Calculated properties

Q: What does r2SCAN meta-GGA give for Sn<sub>2</sub>HgZn<sub>3</sub>Te<sub>6</sub> in No. 156?
A: The computed smallest direct gap is 0.603 eV.

Measurements on PbO (P4/nmm) find a smallest direct gap of 2.84 eV (300 K, optical absorption).
Task: estimate the TPSS result for PbO in No. 44.
Answer: computed smallest direct gap 1.435 eV

Q: What does HSEsol give for PbSn2ZnS4 in Cm (+3% biaxial strain in the (100) plane)?
A: The computed smallest direct gap is 1.552 eV, the energy relative to the unstrained cell is 7.112 meV/atom and the mean in-plane stress, positive in tension is 1.493 GPa.

As measured, unstrained ZnGeN2 (orthorhombic, Pna21) has a band gap of 3.3 eV.
Q: What does PBE0 give for chalcopyrite ZnGeN<sub>2</sub> (biaxial ε<sub>∥</sub> = +0.5%, (001) plane)?
A: The computed smallest direct gap is 3.630 eV.

In the lab, AlN (F-43m) shows a smallest direct gap of 5.93 eV (film, spectroscopic ellipsometry).
Task: estimate the TM result for zinc blende AlN (-2% [110] uniaxial strain).
Answer: computed smallest direct gap 4.221 eV

Task: estimate the revM11 result for PtZnF<sub>6</sub> in No. 148.
Answer: computed smallest direct gap 10.48 eV

Q: What does PBEsol+U give for Mg<sub>3</sub>Zn<sub>2</sub>S<sub>3</sub>Se<sub>2</sub> in No. 160?
A: The computed smallest direct gap is 2.303 eV.

Q: What does HSE06 hybrid DFT give for double perovskite Sr<sub>2</sub>AlTaO<sub>6</sub> (at a pressure of 4 GPa)?
A: The computed smallest direct gap is 5.240 eV.

In the lab, In0.5Ga0.5As (alloy, F-43m) shows a band gap of 0.75 eV.
Task: estimate the HSE06 hybrid DFT result for ordered In<sub>0.5</sub>Ga<sub>0.5</sub>As in No. 160.
Answer: computed smallest direct gap 0.468 eV

Task: estimate the r2SCAN meta-GGA result for Pb<sub>3</sub>SnSe<sub>4</sub> in No. 123 (remark: doubtful: the gap is so narrow that the bands may be crossed or inverted).
Answer: computed smallest direct gap 0.103 eV

Q: What does HSE06 hybrid DFT give for Cs2HfCl4Br2 in I4/mmm?
A: The computed smallest direct gap is 4.921 eV.

Q: What does DFT (PBEsol) give for BeZnTe2 in P-4m2 (-1.6% uniaxial strain along [110])?
A: The computed smallest direct gap is 1.930 eV.